formula, space group, case, experiment, functional, remark, result
A15 GeV3, Pm-3n, +3.38% shear deformation between [001] and [110], -, DFT-PBEsol, -, mean density of states in a window of roughly ±0.2 eV centred on E_F 1.476 states/eV per atom; ΔE vs. the undeformed cell 1.456 meV/atom; shearing stress (τ) 1.677 GPa
NaBaAgSnS4, I-4, -, -, PET-OMat-S (machine-learned potential), -, lowest optical phonon frequency at Γ (imaginary shown as negative) 21.70 cm-1
In3Ni5, Cmmm, +0.8% (010) biaxial strain, -, SevenNet-l3i5 (machine-learned potential), -, ΔE vs. the undeformed cell 0.784 meV/atom; direction-averaged in-plane stress σ_ip (positive for tension) 1.079 GPa
Al2S2Se3, Cm, -, -, DFT-r2SCAN, -, B_0 23 GPa
Ag2Ba2SSe4Zr, Cm, -, -, evGW@r²SCAN, -, calculated lowest direct bandgap 1.585 eV
SeSn3Te2, I4/mmm, -, -, SevenNet-0 (machine-learned potential), -, mean atomic volume 31 Å³/atom
Ac2BiLi4Na2Sb3, Cm, -, -, SOGGA, -, calculated E_g 0.2 eV
AlBiO6Pb2, Fm-3m, in the Ba2AlBiO6 lattice, -, DFT-HSE06, -, mean nearest-neighbor separation 2.151 Å; Pb-site bond length averaged over the 12 nearest neighbours 2.865 Å
Ga2Ir2ScSr, P-3m1, -, -, vdW-DF2, -, mean atomic volume 22 Å³/atom
BrFPb, P4/nmm, -, -, rVV10, -, ΔH_f -1.9 eV atom⁻¹
CdSn4Te5, I4, -, -, DFT-HSE06, -, mean density of states in a window of roughly ±0.2 eV centred on E_F 0.081 states/eV per atom
Cd2Hg2SSe3, P3m1, -, -, DFT-r2SCAN, without LO-TO splitting, maximum zone-center phonon frequency (no LO-TO splitting) 254 cm-1
C18H22Al2O4Se2, P-1, pressure: 3 GPa, "C18H22Al2O4Se2 (P-1): a = 7.582, b = 7.859, c = 9.786 Å (single crystal, 163 K, single-crystal X-ray diffraction, on the paper's own axes)", HSE06+D3, -, a-axis lattice constant 6.922 Å; b 7.628 Å; c lattice constant 9.177 Å; ρ_calc 1.914 g/cc; mean nearest-neighbor separation 1.182 Å; shortest Se–neighbor distance in the first coordination shell 1.880 Å
alpha-As2Te3, C2/m, +1% uniaxial strain along [001], "unstrained As2Te3 (monoclinic, C2/m): band gap = 1.0 eV (0 K)", MVS, -, calculated lowest direct bandgap 0.912 eV
Fe4MnPt3, C2/m, -, -, HISS, -, magnetic moment 2.3 μ_B/atom
SnSi2O6, C222, C222 order with 67% unlike pairs, -, SCAN, -, calculated E_g 3.9 eV